| crystal | symmetry | system | functional | remark | result | measured |
|---|---|---|---|---|---|---|
| N6NbTa2V3 | P-6, No. 174 | neutral vanadium-site vacancy (3-fold site), 36-atom supercell | r²SCAN | - | D(E) averaged from about 0.4 eV below to about 0.4 eV above EF 0.272 states/eV per atom | - |
| CaMgSi | P4/nmm, No. 129 | - | MS0 | - | calculated band gap 0.45 eV | CaMgSi (Pnma): band gap 0.26 eV (photoemission) |
| CuSTeY | P2_1/c, No. 14 | (010) face, 7.4 Å thick film | SevenNet-0+D3(BJ) (machine-learned potential) | - | surface energy 0.92 J/m^2 | - |
| V2Ti2O7 | C2/m | - | PBEsol+DMFT | - | maximum long-time d-shell magnetic moment in the paramagnetic phase 1.945 μB; largest instantaneous d-shell magnetic moment 2.150 μB | - |
| Mn2Se4Ti | Cm, No. 8 | (010) face, 3.5 Å thick film | HISS | - | CBM depth below vacuum 4.12 eV | - |
| NiYZn3 | P2_1/m, No. 11 | (010) face, 4.0 Å thick film | HSE12s | - | vacuum work function 3.42 eV | - |
| O9Sr3Ta2Ti | P-3m1, No. 164 | - | MACE-MPA-0 (machine-learned potential) | - | C44 97.36 GPa; Poisson's ratio (Voigt–Reuss–Hill average) 0.294 | - |
| HfNi6Si6 | P6/mmm, No. 191 | - | SOGGA | - | D(E) averaged from about 0.4 eV below to about 0.4 eV above EF 0.538 states/eV per atom | - |
| InScTe2 | - | (10-10) thin film, ~11 Å thick, indexed on the ordered crystal's axes | MS-B86bl | - | vacuum work function 3.52 eV | - |
| Ga6SeTe5 | - | germanium dopant on a gallium site (site 2 of 6) in a sheet, 1-in-18 replacement | GGA-PBEsol | doubtful | substitutional energy 1.15 eV | - |
| Pt2Co3Ni2Al7 | P2/m | - | SevenNet-l3i5 (machine-learned potential) | - | ΔEf -0.75 eV per atom | - |
| GaHf4N2 | P2_1/m, No. 11 | neutral hafnium-site vacancy (3-fold site), relative to the pure elements, supercell of 28 atoms | HSE | doubtful: it includes the strain energy of another functional's geometry | formation energy 2.14 eV | - |